DFT results

## intermetallic Be5Cu in F-43m
TPSS results
computed band gap: 0.00 eV

## calcium zinc cadmium silicide (Ca4Zn3CdSi4) in Imm2
PET-MAD-S 1.6 (machine-learned potential) results
elastic Debye temperature: 401.2 K

## Li2GeSe3 in Imm2
PBEsol results
remark: without LO-TO splitting
highest zone-center phonon: 364 cm⁻¹

## intermetallic Ca3HfZr2Bi6 in C2/m
LDA results
remark: doubtful: it includes the strain energy of another functional's geometry
formation energy: -0.57 eV per atom

## sodium mercury selenide (Na2HgSe2) in I4/mmm, +1.6% biaxial strain parallel to (001)
r2SCAN results
volume: 30.3 Å³ per atom

## magnesium cadmium zinc selenide (MgCdZn4Se6) in Pmm2
r2SCAN results
remark: without LO-TO splitting
highest zone-center phonon: 335 cm⁻¹

## TiMoS3Te in P3m1, at 4 GPa
SCAN+rVV10 results
volume: 18.7 Å³ per atom

## Ca2Fe2Ge2C in C2/m
r2SCAN results
formation energy: -0.31 eV per atom

## silver aluminum diselenide in P3m1
r2SCAN results
volume: 21.4 Å³ per atom
experimental value: AgAlSe2 (I-42d): volume 23.83 Å³/atom (diffraction)

## Ag2ZnSiS4 in I-4
HSE06 results
computed smallest direct gap: 2.955 eV
experimental value: Ag2ZnSiS4 (monoclinic, Pc): band gap 3.28 eV (direct)

## MgZn4S2Se3 in R3m
r2SCAN+D4 results
computed band gap: 2.07 eV

## Ca2AsH in P-3m1
PBEsol results
remark: without LO-TO splitting
highest zone-center phonon: 490 cm⁻¹

## In6BiSbTe4 in C2/m
PBEsol results
density of states within about 0.4 eV of the Fermi level: 0.360 states/eV per atom

## AlGaN2 in Pmc21
HSE06 results
computed band gap: 4.39 eV

## BaSeBr in Immm, -1.5% uniaxial strain along [010]
r2SCAN results
energy relative to the unstrained cell: 0.591 meV/atom
uniaxial stress, positive in tension: -0.350 GPa

## orthorhombic Ga2Se3 in Imm2
PBEsol results
volume: 24.4 Å³ per atom
experimental value: Ga2Se3 (Cc): volume 24.56 Å³/atom (diffraction)

## In4GaP4As in I-4m2
GFN1-xTB (tight binding) results
volume: 25.8 Å³ per atom

## manganese gallium silicide (Mn2GaSi) in Immm
r2SCAN results
magnetic moment: 1.26 μB per atom

## barium strontium tin sulfide (Ba3SrSn2S8) in C2
PBEsol results
bulk modulus: 32 GPa

## intermetallic CaPdAl6 in P4/mmm
HSE06 results
density of states within about 0.2 eV of the Fermi level: 0.257 states/eV per atom
shear modulus (Hill average): 38.86 GPa
Young's modulus (Hill average): 100.3 GPa
elastic constant C11: 139.5 GPa
elastic constant C12: 21.88 GPa
elastic constant C13: 72.47 GPa

## LuNbO4 in Pban
PBEsol results
formation energy: -3.19 eV per atom

## Sc4As3Se in Cmmm, fixed Sc4As3S cell
HSE06 results
density of states within about 0.2 eV of the Fermi level: 0.189 states/eV per atom

## intermetallic Pt4Ag3 in I4/mmm
EAM (force field) results
lowest optical phonon at the zone centre (negative if imaginary): 33.89 cm⁻¹

## SrAg2S2 in I41/amd
WC results
remark: doubtful: it includes the strain energy of another functional's geometry
formation energy: -0.89 eV per atom

## tantalum vanadium silicide (Ta2VSi2) in P4/mbm
PBEsol results
density of states within about 0.2 eV of the Fermi level: 0.714 states/eV per atom
shear modulus (Hill average): 130.6 GPa
Young's modulus (Hill average): 326.6 GPa
elastic constant C11: 374.7 GPa
elastic constant C12: 129.7 GPa
elastic constant C13: 157.7 GPa

## GaB3As2PSb in Cm
r2SCAN results
remark: without LO-TO splitting
highest zone-center phonon: 674 cm⁻¹

## Ca2MgS3 in Immm
PBEsol results
bulk modulus: 66 GPa

## rock-salt CdS in Fm-3m
rSCAN results
computed smallest direct gap: 2.119 eV
experimental value: CdS (wurtzite, P63mc): band gap 2.42 eV (at Γ)

## CdHg5Se2Te4 in Cm
MACE-MPA-0 (machine-learned potential) results
lowest optical phonon at the zone centre (negative if imaginary): 23.76 cm⁻¹

## indium gallium aluminum nitride (InGa3AlN5) in R3m
GFN1-xTB (tight binding) results
volume: 13.6 Å³ per atom

## A15 Nb3Sb
SCAN results
density of states within about 0.4 eV of the Fermi level: 0.678 states/eV per atom

## intermetallic Ca2HfZr3Ir4 in C222
r2SCAN+SOC results
formation energy: -0.79 eV per atom